First-principles data

PdY (Cmcm) was studied in RPBE, where its cell parameter a equals 3.7807 Å, its b lattice parameter equals 10.6642 Å and its cell parameter along the c axis equals 4.6264 Å.

CdNa2Pb (F-43m) was studied in RPBE, where its cell parameter a equals 7.659 Å. Experimentally, CdNa2Pb (F-43m) has a = 7.39 Å (diffraction).

Hf0.5Zr0.5O2:Ge (Pca2₁, Ge on 6.25% of cation sites) ((111) film, equibiaxial strain -2%, one SQS realization, cell contents Hf15Zr15Ge2O64) was studied in DFT-LDA (remark: not checked against measurements), where its a-axis lattice constant equals 5.174 Å, its b lattice parameter equals 4.937 Å and its cell parameter c equals 4.968 Å.

Within r2SCAN meta-GGA, wurtzite Al0.75Sc0.25N with O on 6.25% of the anion sites and compensating vacancies on 2.08% of the cation sites ((0001) film at -2% biaxial strain, one quasi-random Al35Sc12N45O3 cell) (remark: not checked against measurements) is found to have an a-axis lattice constant of 3.160 Å and a cell parameter c of 5.101 Å.